ScInGa2O6 (P-3m1, no. 164) (biaxial ε∥ = -3%, (10-10) plane) was studied in PBE, where its V/N equals 11.4 A^3/atom.

Experimentally, Nb2O5 (C2/c) has a volume of 11.91 Å³/atom (diffraction). B-Nb2O5 (C2/c, no. 15) was studied in PBE, where its V/N equals 12.4 A^3/atom.

Within PBE, CaPd2Ge2 (I4/mmm) (+1.5% biaxial strain in the (001) plane) is found to have a V/N of 19.5 A^3/atom.

Within r2SCAN, WRe (Cmmm, no. 65) is found to have a V/N of 15.4 A^3/atom.